With LDA, we obtain for a 2D sheet of GeSb<sub>2</sub>S<sub>2</sub>Te<sub>2</sub> (R3m) (N = 2 layers) a calculated band gap of 0.00 eV.
Calculations on the neutral point defect Va<sub>Fe</sub> in orthorhombic iron diselenide (simulation box of 24 atoms) with PBE (remark: doubtful: the moment doesn't fit the electron count, so bands are partly filled on this k-mesh) yield a total magnetic moment per cell of 1.163 μ_B and a maximum local spin moment of 0.326 μ_B.
Calculations on As substituting for Si in PdNiGeSi (Pmn21) (1 in 8) with PBE yield a length of lattice vector a of 3.468 Å, a lattice parameter b of 5.582 Å, a cell length c of 6.039 Å, a ⟨d⟩ from the doped site to its 8 NNs of 2.614 Å and a lattice volume change on a per-atom basis of 1.000 %.
Calculations on the (11-20) surface of ScGaZnO4 (R3m) (8.2 Å film) with PBEsol yield a CBM depth below vacuum of 3.40 eV.
In experiments on YSe (Fm-3m), a = 5.711 Å. With PBEsol, we obtain for rock-salt YSe (Fm-3m) a length of lattice vector a of 5.683 Å, a ρ<sub>calc</sub> of 6.075 g cm⁻³, a mean nearest-neighbour distance of 2.841 Å and an average distance d<sub>avg</sub> from Y to the 6 nearest atoms of 2.841 Å.
Calculations on the neutral point defect Ga<sub>As</sub> in SC16 gallium(III) arsenide (supercell of 32 atoms, under gallium-rich conditions) with PET-MAD-S 1.6 (machine-learned potential) yield a formation energy of 0.84 eV.
With PBE, we obtain for a CoNiSi<sub>2</sub>(100) slab (P2<sub>1</sub>) (d<sub>slab</sub> = 13.4 Å) a WF of 4.93 eV.
Calculations on a CdZnSb<sub>3</sub>I(010) slab (Cc) (d<sub>slab</sub> = 10.0 Å) with LDA yield a CBM depth below vacuum of 4.59 eV.
With PET-OMAD-S (machine-learned potential), we obtain for a Si<sub>3</sub>Ge<sub>2</sub>Sn(11-20) slab (P3m1) (8.0 Å layer with hydrogen surface passivation) a surface formation energy with respect to the bulk and H<sub>2</sub> molecules of 0.156 J/m2.
With PBEsol, we obtain for the neutral point defect H<sub>i</sub> in ZrTi<sub>2</sub>N<sub>3</sub> (P-3m1) (24-atom host supercell, chemical potentials taken from the elemental phases) (remark: doubtful: it includes the strain energy of another functional's geometry) a formation energy of 1.59 eV.
With PBEsol, we obtain for a ScInAl<sub>2</sub>N<sub>4</sub>(110) slab (Imma) (d<sub>slab</sub> = 6.5 Å) an E<sub>surf</sub> of 1.09 J/m2.
Measurements on MgS (Fm-3m) find a volume of 17.61 Å³/atom (diffraction). Calculations on MgS (magnesium sulphide) (P6<sub>3</sub>mc) with PBE yield a volume per atom of 23.1 Å³ per atom.
Calculations on Ru<sub>3</sub>Rh<sub>4</sub> (C2/m) with PBEsol yield an electronic density of states near the Fermi level (within about 0.2 eV) of 1.099 states/eV per atom.
Calculations on the point defect Pb<sub>Al</sub> in GaAlN<sub>2</sub> (R3m) (sublattice concentration 1/7) with SevenNet-l3i5+D3(BJ) (machine-learned potential) yield a substitution energy E<sub>sub</sub> of 5.45 eV.
Calculations on Au<sub>2</sub>BrCl (I4<sub>1</sub>md) with PBEsol yield a volume per atom of 26.2 Å³ per atom.
Measurements on undoped NiCl2 (R-3m) find a band gap of 4.7 eV. With rev-vdW-DF2, we obtain for the point defect Se<sub>Cl</sub> in CdCl2-type nickel(II) chloride (R-3m) (7.14% Se doping, -2% biaxial strain in the (0001) plane) a calculated widest band gap in the vicinity of the Fermi level of 0.436 eV and a calculated HOMO-LUMO energy gap ΔE<sub>HL</sub> of 0.000 eV.